Within DFT (PBEsol), cubic perovskite lithium tantalate is found to have a volume of 12.2 Å³/atom. Experiment gives LiTaO3 (R3c) a volume of 10.56 Å³/atom (diffraction).
Within HSEsol, Mg2TiGeO6 [R3, No. 146] is found to have a calculated smallest direct gap of 4.788 eV.
Mn2GaB [Pmn2_1, No. 31] was studied in DFT (PBEsol), where its formation energy equals -0.08 eV/atom.
C15 HfV2 [Fd-3m] was studied in PET-MAD-S 1.6 (machine-learned potential), where its lowest optical phonon at the zone centre (negative if imaginary) equals -53.51 cm⁻¹.
HfSiO4 (hafnium silicate) [I4_1/amd, No. 141] (+3.38% shear strain between [100] and [001]) was studied in PET-OMat-S (machine-learned potential), where its lowest optical phonon at the zone centre (negative if imaginary) equals 141.8 cm⁻¹.
Within HSE06@PBE, HfZrO4 (HZO) [P-4m2, No. 115] (-1.6% uniaxial strain along [110]) is found to have a calculated smallest direct gap of 6.300 eV.
Within MACE-MPA-0 (machine-learned potential), CsCl-type SiCo [Pm-3m, No. 221] is found to have a volume of 10.4 Å³/atom.
MgSn3O4 [P4mm, No. 99] was studied in optB88-vdW, where its volume equals 18.5 Å³/atom.
Within DFT (r2SCAN), a two-dimensional crystal of MoSe2 (molybdenum diselenide) is found to have an ionization potential of 5.51 eV.
Ge2SSe [P2_1/m, No. 11] (+4.5% shear strain between [100] and [010]) was studied in HSE06@PBE, where its calculated band gap equals 1.38 eV. When unstrained Ge2SSe (alloy, Pnma) is measured, the band gap is 1.28 eV (optical absorption).
Within PET-MAD-S 1.6+D3(BJ) (machine-learned potential), GaIn2SbAs2 [I-4m2, No. 119] is found to have a lowest optical phonon at the zone centre (negative if imaginary) of 43.40 cm⁻¹.
HfTi3N4 [C2/m, No. 12] (+3% biaxial strain in the (001) plane) was studied in PET-OMat-S (machine-learned potential), where its energy relative to the unstrained cell equals 26.10 meV/atom and its mean in-plane stress, positive in tension equals 13.25 GPa.
Within DFT (PBE), cuprite-type silver oxide (+0.8% uniaxial strain along [110]) is found to have an energy relative to the unstrained cell of -0.002 meV/atom and a uniaxial stress, positive in tension of 0.020 GPa.
zinc silicate phase II (+3.6% uniaxial strain along [001]) was studied in DFT (PBEsol), where its energy relative to the unstrained cell equals 3.484 meV/atom and its uniaxial stress, positive in tension equals 2.842 GPa.
Within DFT (PBEsol), ReNi4 [I4/m] is found to have a density of 12.63 g/cm³, a mean distance to the nearest neighbour of 2.482 Å, a lattice constant a of 5.607 Å, a lattice constant c of 3.522 Å and a mean distance from the Re site to its 12 nearest neighbours of 2.497 Å.
siderite (FeCO3) [R-3c] (-1.6% biaxial strain in the (0001) plane) was studied in SevenNet-l3i5 (machine-learned potential), where its energy relative to the unstrained cell equals 3.770 meV/atom and its mean in-plane stress, positive in tension equals -3.743 GPa.